Calculated properties

1. (1 0 0) Mn3Pd7 surface in #12, 20.3 Å film: LDA (remark: not the ground state) net magnetic moment 1.35 μB per atom
2. In4Te2SeS in #160, arsenic substitutional on tellurium (AsTe) (site 1 of 2), 1 in 8: HSE06+D3(BJ) substitution energy 1.37 eV
3. Rb4Au2O in P-1: HISS calculated widest gap near the Fermi level 1.552 eV, calculated gap between filled and empty levels 1.552 eV
4. HfZrPtSe6 in #8, chromium substitutional on platinum (CrPt), 25% Cr: r2SCAN (remark: doubtful: the moment doesn't fit the electron count, so bands are partly filled on this k-mesh) net spin moment of the cell 2.848 μB, largest spin moment on one atom 2.927 μB
5. Ba4Mg3ZnGe4 in Imm2: r2SCAN density 4.493 g/cm³, mean distance to the nearest neighbour 2.957 Å, lattice constant a 4.655 Å, lattice constant b 19.26 Å, lattice constant c 8.065 Å, mean distance from Zn to its 3 nearest neighbours 2.649 Å
6. Cs2VF6 in #225: r2SCAN+rVV10 (remark: doubtful: the run may have ended in a false, metastable or unconverged electronic or spin state) largest spin moment on one atom 0.869 μB
7. (10-10) ZrIrP surface in #189, 16.6 Å film: r2SCAN work function 3.25 eV
8. Ti4NbVSi4 in P4/m: revTPSS density of states within about 0.4 eV of the Fermi level 0.564 states/eV per atom
9. Th2S2SeH2, arsenic substitutional on selenium (AsSe) in a sheet, 1 in 4: HSE06 (remark: doubtful: it includes the strain energy of another functional's geometry) substitution energy 2.77 eV
10. ZrPdAs in P63/mmc, Hf substituting for Zr (site 1 of 2), 1 in 16: r2SCAN lattice constant a 4.176 Å, lattice constant c 14.23 Å, mean distance from the doped site to its 14 nearest neighbours 3.109 Å, change in volume per atom -0.178 %
11. Zr3C2O in C2/m, (010) surface, 9.8 Å film: AM05 (remark: doubtful: it includes the strain energy of another functional's geometry) surface energy 2.46 J/m²
12. V4W3Cr in #123, neutral chromium-on-vanadium antisite (Cr_V) (8-fold site), 32-atom cell, from the pure elements: PBEsol formation energy 0.04 eV
13. CsKPb2Bi2 in #8, tin substitutional on bismuth (SnBi), 1 in 12: PBEsol (remark: doubtful: this method may have relaxed the cell to another structure than the given one) density of states within about 0.4 eV of the Fermi level 0.298 states/eV per atom
14. (1 0 0) GaAl2P2Sb surface in #119, 8.0 Å film: LDA (remark: doubtful: it includes the strain energy of another functional's geometry) surface energy 0.83 J/m²
15. Rb4K4Ag4AsP3 in #8: GAM (remark: doubtful: it includes the strain energy of another functional's geometry) formation energy -0.15 eV per atom
16. Ba4Si3Ge9 in #8: HSE06 calculated band gap 0.00 eV
17. (0 1 0) Ba2Cu2HfS5 surface in #12, 7.8 Å film: HSE06 (remark: doubtful: it includes the strain energy of another functional's geometry) surface energy 0.46 J/m²
18. (0 1 0) WPt3Ni surface in #15, 13.7 Å film: r2SCAN work function 5.27 eV
19. PbSn5SeS5 in #1: PET-MAD-S 1.6 (machine-learned potential) volume 26.8 Å³ per atom
20. Zr2MoB6 in #191: MGGAC density of states within about 0.4 eV of the Fermi level 0.336 states/eV per atom
21. Cs3Bi2Br9 in P-3m1, I substituting for Br (next to 1 Bi), 1 in 18: PBEsol substitution energy 0.36 eV
22. SrMgSn in #62: SevenNet-l3i5 (machine-learned potential) volume 30.1 Å³ per atom [observed: volume = 29.35 Å³/atom (diffraction)]
23. Hf3Ti2In3 in #193, neutral indium-site vacancy (VIn), 32-atom cell, from the pure elements: rev-vdW-DF2 (remark: doubtful: it includes the strain energy of another functional's geometry) formation energy 2.87 eV
24. EuIrSn2 in Cmcm, (001) surface, 7.5 Å film: HISS (remark: doubtful: it includes the strain energy of another functional's geometry) surface energy 1.06 J/m²